Simulation summary

[rev-vdW-DF2] PtSSe (P3m1, No. 156), sheet, 3 layers (remark: doubtful: the gap is so narrow that the bands may be crossed or inverted): calculated smallest direct gap = 0.678 eV
[HSE06@PBE] SnSi5 (I-4m2, No. 119), (100)-oriented surface, 7.9 Å film, hydrogen-capped: calculated smallest direct gap = 1.500 eV
[HSE06@PBE] 2H epsilon-gallium selenide: calculated smallest direct gap = 1.525 eV [lab value: smallest direct gap 2.03 eV (ε, single crystal, 300 K, from excitonic lineshape fit to absorption edge, E perpendicular to c, optical absorption)]
[HSE06@PBE] Bi2S3 (R-3m), sheet, 3 layers: calculated smallest direct gap = 1.355 eV [lab value: Bi2S3 (Pnma): smallest direct gap 1.7 eV (electrodeposited film)]
[LDA] antifluorite magnesium germanide (Fm-3m, No. 225), (111)-oriented surface, 14.8 Å film: calculated smallest direct gap = 0.617 eV [lab value: bulk Mg2Ge (antifluorite, Fm-3m): smallest direct gap 1.64 eV (E0 transition at k = 0, tentative assignment, electroreflectance)]
[PBE+D3(BJ)] zincblende silicon carbide, (110)-oriented surface, 4.6 Å film, hydrogen-capped: calculated smallest direct gap = 2.850 eV [lab value: bulk SiC (cubic, F-43m): smallest direct gap 6.0 eV (300 K)]
[PBE+D4] B2 cesium chloride, (110)-oriented surface, 5.6 Å film: calculated smallest direct gap = 4.315 eV [lab value: bulk CsCl (Pm-3m): band gap 8.2 eV]
[PBE0@PBE] GeSiN2O (P21, No. 4): calculated smallest direct gap = 6.039 eV
[HSE06@PBE] monoclinic aluminum niobate, (100)-oriented surface, 5.8 Å film: calculated smallest direct gap = 5.842 eV
[HSE06@PBE] rocksalt lead selenide (Fm-3m, No. 225), (001)-oriented surface, 15.3 Å film: calculated smallest direct gap = 0.987 eV [lab value: bulk PbSe (rocksalt, Fm-3m): smallest direct gap 0.29 eV (300 K, direct)]
[PBEsol] monoclinic KO3Cl (P21/m, No. 11), (010)-oriented surface, 8.4 Å film: calculated smallest direct gap = 5.042 eV [lab value: bulk KO3Cl (P21/m): band gap 8.0 eV (reflection and photoemission yield spectra)]
[LDA] tetragonal stannous fluoride, (001)-oriented surface, 8.2 Å film: calculated smallest direct gap = 4.129 eV
[HSEsol] rucklidgeite (PbBi2Te4) (R-3m, No. 166): calculated smallest direct gap = 0.904 eV
[PBE0@PBE] Cs2Te (Pnma): calculated smallest direct gap = 3.371 eV [lab value: band gap 3.3 eV]
[HSE06] Zn3STe2 (I-4m2, No. 119): calculated smallest direct gap = 1.945 eV
[HSE06+D3(BJ)-ATM] Mg2Zn3Te5 (R3m), (010) surface, 8.7 Å film: calculated smallest direct gap = 3.108 eV
[PW91] MgTiNi2Bi2 (R3m, No. 160), (11-20)-oriented surface, 8.6 Å film (remark: doubtful: the gap is so narrow that the bands may be crossed or inverted): calculated smallest direct gap = 0.129 eV
[r²SCAN+rVV10] 3R-molybdenum disulfide, sheet, 1 layer: calculated smallest direct gap = 1.905 eV
[HSE06@PBE] ordered Mg0.5Cd0.5Te (R3m, No. 160), (11-20)-oriented surface, 7.0 Å film: calculated smallest direct gap = 2.522 eV
[HSE06@PBE] zinc-blende GaAs (F-43m), (110) surface, 16.3 Å film: calculated smallest direct gap = 1.310 eV [lab value: bulk GaAs (F-43m): band gap 1.4 eV (300 K)]
[PBE] β-Ga2O3 (C2/m): calculated smallest direct gap = 2.334 eV [lab value: smallest direct gap 4.9 eV (β, ARPES)]
[vdW-DF2] r-boron nitride (R3m, No. 160), sheet, 3 layers: calculated smallest direct gap = 4.476 eV [lab value: BN (hexagonal layered, P63/mmc): smallest direct gap 6.36 eV (film, 300 K, photocurrent excitation spectroscopy)]
[PBE] tetragonal strontium molybdate, (001)-oriented surface, 9.1 Å film: calculated smallest direct gap = 3.669 eV
[HSE06] InGaSe2 (R3m): calculated smallest direct gap = 0.977 eV
[MS2] ordered SnS0.5Se0.5 (R-3m, No. 166), (11-20)-oriented surface, 8.3 Å film: calculated smallest direct gap = 0.902 eV
[HSE06@PBE] ordered Ga0.75Al0.25P0.5As0.5 (Cm, No. 8), (010)-oriented surface, 6.0 Å film: calculated smallest direct gap = 1.213 eV
[PBE0@PBE] ordered Mg0.5Zn0.5O (R3m, No. 160): calculated smallest direct gap = 4.072 eV [lab value: Mg0.5Zn0.5O (alloy, P63mc): band gap 4.5 eV (film)]
[PBE] WMo2S6 (Cm), sheet, 2 layers: calculated smallest direct gap = 1.196 eV
[HSE06@PBE] BaSnF4 (P4/nmm), sheet, 1 layer: calculated smallest direct gap = 5.566 eV
[HSE06@PBE] HfZrO4 (Pc), (010) surface, 15.0 Å film: calculated smallest direct gap = 5.441 eV
[HSE06@PBE] Bi2Te2S (R-3m), sheet, 2 layers: calculated smallest direct gap = 0.931 eV [lab value: bulk Bi2Te2S (R-3m): band gap 0.22 eV (polycrystal, from the Seebeck coefficient against temperature)]
[PBE0@PBE] HfSiC2 (R3m, No. 160), (11-20)-oriented surface, 9.8 Å film: calculated smallest direct gap = 2.405 eV